Formula; Symmetry; Case; Functional; Remark; E_f [eV atom⁻¹]; expt.
monoclinic BeCd4Zn3Te8; Pm; -; PBE+D3; doubtful: it includes the strain energy of another functional's geometry; -0.36; -
trigonal Mg2Zn2S3Se; P3m1; -; LDA; doubtful: it includes the strain energy of another functional's geometry; -1.10; -
rhombohedral NaKTaNbO6; R3; -; SevenNet-l3i5 (machine-learned potential); doubtful; -2.53; -
orthorhombic Pd5CoSi2Ge; Amm2; -; revPBE; doubtful: it includes the strain energy of another functional's geometry; -0.48; -
SrSi2; P6/mmm; -; GGA-PBE; -; -0.31; SrSi2 (I41/amd): formation enthalpy -120.9 kJ/mol (298 K, Knudsen effusion mass spectrometry and weight loss)
trigonal In2GaSbAs2; P3m1; -; PET-OMAD-S (machine-learned potential); -; -0.13; -
KBiHf2O6; Pmm2; -; GGA-PBE; -; -2.70; -
monoclinic LaY2LuO6; Cm; -; GGA-PBE; -; -3.52; -
monoclinic LaYH2O4; Pm; -; GGA-PBE; doubtful: it includes the strain energy of another functional's geometry; -2.59; -
hexagonal Mg5Co9As7; P-6; -; PET-OMat-S (machine-learned potential); -; -0.30; -
Li2SbAsO6; R-3; R-3 order with 100% unlike pairs; GGA-PBEsol; -; -1.66; -
tetragonal IrCoAl2; P4/mmm; -; GGA-PBE; -; -0.78; -
orthorhombic YScBN3; Imm2; -; r²SCAN; doubtful: it includes the strain energy of another functional's geometry; -0.97; -
NaLaHfNbO6; F-43m; -; SevenNet-0 (machine-learned potential); -; -2.90; -
InPGe; P63/mmc; -; GGA-PBE; doubtful: it relaxed to a cell whose proportions differ from the given one's by over 8%; 0.30; -
rhombohedral Al4Ta3C6; R-3m; -; GGA-PBE; -; -0.33; -